Simulation summary

compound  space group  case  method  V/N [Å3/atom]  observed
Ru$_2$LaGe$_2$  I4/mmm  -  MACE-MPA-0 (machine-learned potential)  19.3  -
4H-Ge  P6$_3$/mmc  -  GFN1-xTB (tight binding)  24.4  Ge (Fd-3m): volume = 22.63 Å³/atom (diffraction)
RhRu  C2/m  -  PET-MAD-S 1.6 (machine-learned potential)  13.6  -
Nb$_2$Zr$_4$CN$_5$  Pm  (100) biaxial strain, ε = +2%  DFT-PBEsol  11.7  -
SbAlPAs  P3m1  -  PET-OMAD-S (machine-learned potential)  26.6  -
BiGaPb$_2$O$_6$  P4/mmm  -  PET-OMat-S (machine-learned potential)  14.1  -
ordered W$_{0.5}$Mo$_{0.5}$  Cmmm  -  DFT-r2SCAN  15.8  -
MgI$_2$  R$\bar{3}$m  (0001) biaxial strain, ε = -0.8%  PBE+D3(BJ)  33.2  unstrained MgI2 (P-3m1): volume = 34.18 Å³/atom (150 K, diffraction)
cubic perovskite TiPbO$_3$  -  Pmmm initial structure  DFT-PBE  12.5  TiPbO3 (P4mm): volume = 12.63 Å³/atom (diffraction)
WSe$_3$  Pm$\bar{3}$m  -  GFN1-xTB (tight binding)  29.5  -
Cu$_2$O  Pn$\bar{3}$m  -1% uniaxial deformation along [110]  MACE-MPA-0 (machine-learned potential)  13.2  unstrained Cu2O (Pn-3m): volume = 12.96 Å³/atom (diffraction)
VNbO4  Cmmm  +1.2% biaxial strain in the (001) plane  DFT-PBEsol  10.9  -